Calculated properties

| Crystal | Symmetry | Case | Functional | Remark | Result | experiment |
|---|---|---|---|---|---|---|
| Cl1 Ga1 Se1 | P3m1 | - | r2SCAN+rVV10 | - | formation energy -1.0 eV/atom | - |
| thorium nitride fluoride (ThNF) | R-3m | - | HSE | - | theoretical band gap 3.3 eV | band gap 3.0 eV (approximate experimental value) |
| RuTeSe | Pmn21 | wavelength: 670, thickness: 2500, diameter: 30, bias: 5, gap: HSE06, bands: semilocal | a photodiode's simulation (drift-diffusion, with HSE06's gap and AMSET on r2SCAN's bands) | - | photodiode bandwidth 4.98 GHz; quantum efficiency at 670 nm 100 %; bandwidth-efficiency product 4.97 GHz; saturation current density 774.2 A/cm² | - |
| Nb2In11S4 | P-3m1 | spin-orbit: if heavy | r²SCAN | - | resistivity at 300 K of a square wire 8 nm wide in r2SCAN, with any correction for spin-orbit coupling 35.3 μΩ cm | - |
| Sc2Cd2O | Fd-3m | (211) surface | r2SCAN+rVV10 | - | surface energy 1.2 J/m2 | - |
| MoO2F | P4/mmm | - | r²SCAN | - | contrast of the reflectance between polarisations at 555 nm 47 points | - |
| Al1 C2 P1 | I-42d | - | r²SCAN | - | volume 10 Å³/atom | - |
| F1 Na2 O2 Y1 | P-3m1 | - | r²SCAN | - | theoretical band gap 5.0 eV | - |
| strontium platinum germanide SrPt2Ge2 | P2_1/c | - | r²SCAN | - | density 10.48 g/cm³; energy above competing phases -67 meV/atom; cohesive energy 5.04 eV/atom; states at Fermi level 0.37 per eV per atom | - |
| yttrium vanadium hydride YVH6 | C2/m | - | r²SCAN | - | density 3.75 g/cm³; energy above competing phases 142 meV/atom; cohesive energy 3.17 eV/atom; states at Fermi level 0.04 per eV per atom | - |
| silicon phosphide (SiP) | P2/m | - | r²SCAN | - | volume 21 Å³/atom | SiP (Cmc21): volume 20.64 Å³/atom (293 K, diffraction) |
| strontium calcium germanide Sr3Ca2Ge | P4_132 | - | r²SCAN | - | density 2.65 g/cm³; energy above competing phases 191 meV/atom; cohesive energy 2.42 eV/atom; states at Fermi level 0.56 per eV per atom | - |
| C1 Hf1 N1 Nb1 | P4/mmm | - | r²SCAN | - | density 10.77 g/cm³; energy above competing phases 48 meV/atom; cohesive energy 7.54 eV/atom; states at Fermi level 0.35 per eV per atom | - |
| alpha-manganese selenide | - | - | r²SCAN | - | volume 20 Å³/atom | volume 20.66 Å³/atom (diffraction) |
| CsZnInAs2 | Pnma | - | HSE06+D3 | - | formation energy -0.5 eV/atom | - |
| HfCoAl2 | Cmcm | (041) surface, no spin | r²SCAN | - | surface energy 2.1 J/m2 | - |
| lithium vanadium molybdenum oxide LiVMoO6 | R3 | - | DD-r2SCANH with spin-orbit coupling | - | theoretical band gap 4.2 eV | - |
| beryllium aluminum fluoride Be2AlF7 | R-3 | (01-18) facet | r²SCAN | perhaps lowered by a distortion | surface energy 0.7 J/m2 | - |
| Na5(BrO3)4F·2H2O | I4 | - | r2SCAN+rVV10 | - | net magnetic moment 0.0 μB/atom | - |
| RbSn2P2 | R-3m | (0001) surface | r²SCAN | - | work function 1.1 eV | - |
| actinium silver arsenide Ac3Ag3As4 | I-43d | - | r²SCAN | - | net magnetic moment 0.0 μB/atom | - |
| Cu3ScS4 | I-42m | - | r²SCAN | - | net magnetic moment 0.2 μB/atom | - |
| As1 Hf1 Te1 | Immm | - | r²SCAN | - | density 9.37 g/cm³; energy above competing phases 22 meV/atom; cohesive energy 4.73 eV/atom; states at Fermi level 0.12 per eV per atom | - |
| intermetallic HfZnGa2 | I4/mmm | - | GGA-PBEsol | - | formation energy -0.4 eV/atom | - |
| tantalum silicide TaSi | Cmcm | - | r²SCAN | - | shear modulus 106 GPa; Young's modulus 272 GPa | - |
| actinium cobalt oxide AcCoO3 | Pm-3m | - | r²SCAN | - | volume 12 Å³/atom | - |
| lanthanum magnesium antimonide LaMg3Sb3 | Pnma | - | HSEsol | - | formation energy -0.8 eV/atom | - |
| cesium mercury aluminum telluride CsHgAlTe3 | C2/c | temperature: 300 | r²SCAN | - | lattice thermal conductivity in its best direction at 300 K by the Boltzmann equation in r2SCAN 0.42 W/(m K); mean lattice thermal conductivity with one isotope of each element at 300 K by the Boltzmann equation in r2SCAN 0.33 W/(m K); share of the heat-carrying phonons' scattering that is by four-phonon collisions at 300 K by the Boltzmann equation in r2SCAN 20.6 %; free path beyond which half of the heat is carried at 300 K by the Boltzmann equation in r2SCAN 5.1 nm; lattice thermal conductivity along a at 300 K by the Boltzmann equation in r2SCAN 0.40 W/(m K); lattice thermal conductivity along b at 300 K by the Boltzmann equation in r2SCAN 0.42 W/(m K) | - |
| BeSiN2 | P-4m2 | temperature: 300 | Boltzmann equation in the hybrid HSE06 | - | mean lattice thermal conductivity in HSE06 at 300 K 284.0 W/(m K); lattice thermal conductivity in its worst direction at 300 K by the Boltzmann equation in HSE06 182.16 W/(m K); ratio of the best direction's lattice thermal conductivity to the worst's at 300 K by the Boltzmann equation in HSE06 1.84; mean width of the phonons, as a share of their frequency, at 300 K by the Boltzmann equation in HSE06 0.13 %; share of the lattice thermal conductivity that is tunnelling between modes at 300 K by the Boltzmann equation in HSE06 0.03 % | - |
| stibnite Sb2S3 | Pnma | - | r2SCAN+rVV10 | - | volume 25 Å³/atom | volume 24.33 Å³/atom (225 K, diffraction) |
| krypton difluoride (KrF2) | I4/mmm | - | PBE0 | - | net magnetic moment 0.0 μB/atom | - |
| titanium molybdenum carbide Ti4MoC5 | I4/m | - | GGA-PBEsol | - | formation energy -0.8 eV/atom | - |